Computed values

DSH predicts that Ag2SO3 in P21/c has a calculated largest eigenvalue gap in the neighborhood of the Fermi level of 4.611 eV and a calculated HOMO-LUMO gap of 4.611 eV. In experiments on it, the optical gap is 3.31 eV (powder, UV-vis diffuse reflectance). DD-RSH-CAM gives B-site Ge (GeB) in Be2H4BNO3F2 in R3 (on 1 of 4 sublattice sites) (remark: doubtful) a calculated largest eigenvalue gap in the neighborhood of the Fermi level of 5.640 eV. As measured, undoped Be2H4BNO3F2 (R32) has an optical gap of 8.12 eV (UV absorption edge). r²SCAN+rVV10 gives the neutral Cd vacancy (VCd) in Cd2KF5 in Immm (periodic cell with 32 atoms) a calculated largest eigenvalue gap in the neighborhood of the Fermi level of 3.916 eV and a calculated HOMO-LUMO gap of 0.000 eV. sX-LDA gives Ge-site Bi (BiGe) in SnSrGeO5 in C2/c (on 1 of 4 sublattice sites) (remark: doubtful) a calculated largest eigenvalue gap in the neighborhood of the Fermi level of 1.179 eV. GGA-PBEsol predicts that SrHOI in P63mc has a calculated largest eigenvalue gap in the neighborhood of the Fermi level of 3.504 eV and a calculated HOMO-LUMO gap of 3.504 eV. RS-DDH gives Al3In2P5 in Cm a calculated largest eigenvalue gap in the neighborhood of the Fermi level of 2.075 eV and a calculated HOMO-LUMO gap of 2.075 eV. HSE gives Al-site Ni (NiAl) in Al2Sr3As4 in C2/c (on 1 of 8 sublattice sites) (remark: doubtful) a calculated largest eigenvalue gap in the neighborhood of the Fermi level of 0.515 eV. DFT-LDA predicts that Se-site Sb (SbSe) in CaSeO3 in P21/c (on 1 of 8 sublattice sites) has a calculated largest eigenvalue gap in the neighborhood of the Fermi level of 3.168 eV and a calculated HOMO-LUMO gap of 0.282 eV. HSE predicts that a neutral Zn-on-Te antisite defect (ZnTe) in Zn2BeSe2Te in P3m1 (periodic cell with 24 atoms) has a calculated largest eigenvalue gap in the neighborhood of the Fermi level of 1.837 eV. HSE03 predicts that NiMnNa2O4 in P2/m has a calculated largest eigenvalue gap in the neighborhood of the Fermi level of 1.412 eV, a calculated HOMO-LUMO gap of 1.412 eV and a maximum local spin moment of 3.022 μ_B. r²SCAN predicts that cubic Mg2Ge has a calculated largest eigenvalue gap in the neighborhood of the Fermi level of 0.438 eV and a calculated HOMO-LUMO gap of 0.438 eV. Measurements on it find a band gap of 0.53 eV (300 K, indirect). r²SCAN+D3(BJ)-ATM predicts that BaSrHgSn in F-43m has a calculated largest eigenvalue gap in the neighborhood of the Fermi level of 0.295 eV and a calculated HOMO-LUMO gap of 0.295 eV. GGA-PBEsol predicts that Bi substituting for Cu in 2H-YCuO2 in P63/mmc (1 in 8) (remark: doubtful: the moment doesn't fit the electron count, so bands are partly filled on this k-mesh) has a calculated largest eigenvalue gap in the neighborhood of the Fermi level of 1.014 eV and a calculated HOMO-LUMO gap of 0.000 eV. As measured, undoped YCuO2 (phase not stated) has an optical gap of 3.5 eV. GGA-PBEsol gives HfVO4 in C2/m (remark: doubtful) a calculated largest eigenvalue gap in the neighborhood of the Fermi level of 2.223 eV. GGA-PBEsol predicts that a neutral N vacancy (next to 6 Sc) in YSc4InN6 in P-3m1 (36-atom cell) has a calculated largest eigenvalue gap in the neighborhood of the Fermi level of 0.467 eV and a calculated HOMO-LUMO gap of 0.000 eV. HSE predicts that SnHfCd2O6 in R3 has a calculated largest eigenvalue gap in the neighborhood of the Fermi level of 3.589 eV and a calculated HOMO-LUMO gap of 3.589 eV. SCAN0 predicts that Sr-site Ca (CaSr) (site 2 of 2) in Sr2GeS4 in P21/m (on 1 of 8 sublattice sites) has a calculated largest eigenvalue gap in the neighborhood of the Fermi level of 4.250 eV and a calculated HOMO-LUMO gap of 4.250 eV. GAM predicts that MnTl2NaCl6 in I4/m has a calculated largest eigenvalue gap in the neighborhood of the Fermi level of 1.547 eV and a calculated HOMO-LUMO gap of 0.303 eV. HSE gives a neutral P-on-Ga antisite defect (PGa) (next to 2 As and 2 P) in Al4Ga3P2As5 in I-4m2 (periodic cell with 28 atoms) a calculated largest eigenvalue gap in the neighborhood of the Fermi level of 0.640 eV and a calculated HOMO-LUMO gap of 0.000 eV. DD-RSH-CAM predicts that ScTlGeBr6 in P312 has a calculated largest eigenvalue gap in the neighborhood of the Fermi level of 4.705 eV and a calculated HOMO-LUMO gap of 4.705 eV. PBE0 predicts that Au-site Pt (PtAu) in BiAuRb2 in Cmcm (on 1 of 8 sublattice sites) (remark: doubtful) has a calculated largest eigenvalue gap in the neighborhood of the Fermi level of 1.181 eV. ωB97X gives a neutral Xe interstitial in LaHS2 in P21/m (32-atom cell) a calculated largest eigenvalue gap in the neighborhood of the Fermi level of 8.369 eV and a calculated HOMO-LUMO gap of 8.369 eV. HSE gives Br-site Te (TeBr) in CaNaClBr2 in Cmcm (on 1 of 12 sublattice sites) a calculated largest eigenvalue gap in the neighborhood of the Fermi level of 2.369 eV, a calculated HOMO-LUMO gap of 2.035 eV, a net μ_spin per cell of 1 μ_B and a maximum local spin moment of 0.644 μ_B. HSE predicts that MgBi2O4 in C2/m has a calculated largest eigenvalue gap in the neighborhood of the Fermi level of 3.325 eV and a calculated HOMO-LUMO gap of 3.325 eV.